Simulation summary

crystal  space group  system  measured  method  remark  result
ordered Cd0.75Zn0.25Te0.5Se0.5  Pmn21  (120) surface  -  r2SCAN+rVV10  -  γ_surf 0.37 J m-2
ScZn2SbO6  R3  -  -  r2SCAN  -  volumetric mass density 5.89 g cm⁻³; decomposition energy (negative if stable) 8 meV per atom; atomization energy per atom 4.84 eV/atom
ZrMo2O8  P4/nnc  (112) surface  -  r2SCAN  -  γ_surf 0.39 J m-2
KFeSi3O8  P-1  -  -  r2SCAN+U  -  elastic shear modulus 25 GPa; Young's modulus E 65 GPa
La15Ge9O  P63mc  -  -  r2SCAN  -  crystal elongation from the Wulff construction 1; particle flatness (Wulff model) 1.15; largest {hkl} Wulff area fraction 28 %; mean specific surface energy of the Wulff polyhedron 0.89 J m-2; formation energy ΔEf for a 5 nm crystallite -0.834 eV/atom; particle sphericity from the Wulff construction 0.97
B3As2P  Cmc21  interstitial H atom  -  r2SCAN, against HSE06's band edges  -  donor level below the CBM 1.23 eV; acceptor level position above Ev 0.57 eV; depth of the defect's deepest level from the nearer band edge 0.57 eV; formation energy of H_i⁺ at the VBM 2.63 eV
BiSn2Pt3Hf2Lu  P-4m2  -  -  r2SCAN  -  volumetric mass density 13.00 g cm⁻³; decomposition energy (negative if stable) 13 meV per atom; atomization energy per atom 5.84 eV/atom
SnYLaBa2OS2  P4/nmm  (001) surface  -  r2SCAN+rVV10  -  γ_surf 0.46 J m-2
chalcopyrite copper aluminium disulphide  -  -  band gap = 3.5 eV (optical absorption and thermoreflectance)  HSE06  -  calculated bandgap energy 3.14 eV
Ga14ZnGeN16  P-4m2  -  -  r2SCANh  -  calculated band gap including spin-orbit coupling 2.61 eV; volumetric mass density 6.14 g cm⁻³; decomposition energy (negative if stable) 26 meV per atom
ZnMg4Ca  P-6m2  -  -  revTPSS  -  enthalpy of formation -0.02 eV/atom
Fe23B6  Cmmm  -  Fe23B6 (Fm-3m): saturation magnetisation = 1.7 T (298 K)  r2SCAN  the magnetic order is undecided  site magnetic moment (max.) 2.82 μB; saturation magnetization 2.22 T; magnitude of the spin polarisation P at the Fermi energy 55 %; FM stabilisation energy against the most favourable competing order 4 meV per magnetic atom
CoGeTe  Pbca  (001) surface  -  RPBE  -  C adsorption energy (RPBE) 3.42 eV; RPBE-calculated adsorption energy E_ads for CH3 1.29 eV; RPBE ΔΔE_ads (C − CH3) 2.13 eV
BiAg2Cl2F3  P-1  (001) surface  -  r2SCAN  -  γ_surf 0.17 J m-2
NdSb5O12  R-3m  -  -  r2SCAN  -  average volume per atom 13.9 A^3/atom
SnZr2K2O7  Pnma  (001) surface  -  r2SCAN  -  E_vac − E_VBM 5.50 eV
Mo3Ge2Si4  Immm  interstitial H atom  -  r2SCAN  -  single-atom hydrogen binding energy in the host -1.05 eV; partial atomic volume of a single added H atom 3.1 Å³
Zr3O3N2  Cmcm  interstitial He atom  -  r2SCAN  -  single-atom helium binding energy in the host -0.30 eV; partial atomic volume of a single added He atom 0.9 Å³; He-induced change in net cell magnetic moment (one atom added) 0.00 μB
alpha-TiY2O5  -  -  -  HSE06  -  calculated direct band gap 5.39 eV; calculated band gap including spin-orbit coupling 5.25 eV; volumetric mass density 4.76 g cm⁻³; decomposition energy (negative if stable) -29 meV per atom
InLiRb2F6  Fm-3m  -  -  r2SCAN  -  net spin moment 0.00 μB per atom
Ta4H3  I-43d  -  -  r2SCAN+rVV10  -  volumetric mass density 15.33 g cm⁻³; decomposition energy (negative if stable) 18 meV per atom; atomization energy per atom 5.98 eV/atom; DOS at the Fermi level 0.27 per eV per atom
Ta4Zr3Ba8O24  R-3m  -  -  r2SCAN (on a learned potential's structures, which DFT didn't relax again where its forces were small, with any size correction from that potential's own relaxations)  -  interstitial Cu migration barrier along the lowest-energy path 2.24 eV
Pb2MnO4  P42/mbc  -  Pb2MnO4 (P-421c): volume = 14.98 Å³/atom (diffraction)  r2SCAN+U  -  average volume per atom 15.5 A^3/atom
Zn3Sn(CN2)4  C2  (013) surface  -  r2SCAN  perhaps lowered by a distortion  γ_surf 0.23 J m-2
ordered In0.8Ga0.2As  I-4m2  (101) surface  -  r2SCAN+rVV10  -  γ_surf 0.80 J m-2
chalcopyrite magnesium silicon arsenide  I-42d  -  -  r2SCAN+rVV10  -  elastic shear modulus 32 GPa; Young's modulus E 82 GPa
LaCoGe  P4/nmm  -  -  r2SCAN  -  K0 63 GPa
Cs11NaMg2Ge16  P21  (100) surface  -  r2SCAN  perhaps lowered by a distortion  γ_surf 0.20 J m-2
Sr2TlCl5  P21/c  -  -  r2SCAN+rVV10  -  K0 30 GPa
SnMgAg2O4  C2/c  -  -  HSE06  -  calculated bandgap energy 2.20 eV
ordered ScSe0.2S0.8  R-3m  -  -  r2SCAN  -  elastic shear modulus 56 GPa; Young's modulus E 142 GPa
ordered Mg0.25Zn0.75Se  I-42m  (102) surface  -  r2SCAN  -  γ_surf 0.44 J m-2